Simulation summary

wurtzite InP (space group P63mc) was studied in DFT (PBEsol), where its calculated direct gap E_g,dir equals 0.657 eV. In the lab, InP (P63mc) shows a band gap of 1.42 eV (nanostructure, 300 K, photoluminescence). Within MACE-MPA-0 (machine-learned potential), TmSb (space group P63/mmc) is found to have a volume per atom of 30 Å³ per atom. In experiments on TmSb (Fm-3m), the volume is 28.14 Å³/atom (diffraction).